DFT results

formula	symmetry	case	theory	average volume per atom [Å3/atom]	expt.
tetragonal BeCu2SiS4	I-42m	-	r2SCAN+D4	16.4	-
cubic Ta2WTi	Fm-3m	-	DFT-PBEsol	16.7	-
TlSe-type InGaTe2	-	under 4 GPa	MACE-MPA-0 (machine-learned potential)	27.7	-
monoclinic CuNiAgIn2	Cm	-	DFT-PBEsol	17.1	-
chalcopyrite CdGeP2	-	-0.5% (001) biaxial strain	PET-OMat-S (machine-learned potential)	23.0	unstrained CdGeP2 (I-42d): volume = 22.15 Å³/atom (diffraction)
tetragonal GaSb2O4Br	P4/mmm	-	DFT-r2SCAN	14.9	-
trigonal TaW2MoP4	P3m1	-	PET-OMAD-S (machine-learned potential)	14.5	-
trigonal AlGa3P4	P3m1	-	GFN1-xTB (tight binding)	22.2	-
HgZnSSe	P3m1	+2% biaxial strain in the (0001) plane	DFT-PBEsol	24.3	-
GaAl2Sb3	Imm2	-	DFT (LDA)	28.5	-
wurtzite CdTe	-	uniaxial strain ∥ [0001]: -0.5%	DFT-r2SCAN	35.2	unstrained CdTe (F-43m): volume = 34.01 Å³/atom (diffraction)
trigonal Nb2Ta4Mo3	P-3m1	-	r2SCAN+SOC	17.0	-
Ni4N	Pm-3m	-1.6% biaxial strain in the (001) plane	PET-OMat-S (machine-learned potential)	10.1	-
orthorhombic PbSi4C	Imm2	-	HISS	18.8	-
tetragonal NiGe	P4/nmm	-4.5% (110) biaxial strain	DFT-HSE06	12.0	unstrained NiGe (Pnma): volume = 13.40 Å³/atom (diffraction)
orthorhombic Hf3Rh6ZnGa2	Immm	-	HSE12	15.2	-
triclinic AlSeH	P1	-	rVV10	21.5	-
LiPd2In	Fm-3m	-	PET-OMAD-S (machine-learned potential)	15.2	-
AgBSiO4	I-4	-	MACE-MPA-0 (machine-learned potential)	11.6	-
TiAl	Pnma	-	r2SCAN-L	15.9	-
orthorhombic KPH2	Imm2	-	PET-MAD-S 1.6 (machine-learned potential)	20.2	-
cubic LaYRuPd	F-43m	-	rVV10	22.8	-
antifluorite Mg2Si	-	-	PET-OMat-S (machine-learned potential)	21.5	volume = 21.34 Å³/atom (diffraction)
orthorhombic CaMg2Se3	Immm	-	vdW-DF	23.9	-
monoclinic Sc4Se3STe2	C2	+2% (010) biaxial strain	DFT-HSE06	27.2	-
tetragonal GaAl4P5	I-4	+0.5% (110) biaxial strain	DFT-PBEsol	20.5	-
Ba2AuCuP2	P-6m2	-	r2SCAN-L	24.8	-
D019 Ti3In	-	-	DFT-r2SCAN	18.0	-
rhombohedral AsScSeTe2	R-3m	-	r2SCAN+rVV10	27.3	-
tetragonal Hf2Si	I4/mcm	-	DFT-HSE06	18.7	-
GaAlB3N5	R3m	at 10 GPa	BEEF-vdW	7.7	-
HfCoGe2Si2	R3m	-	AM05	15.8	-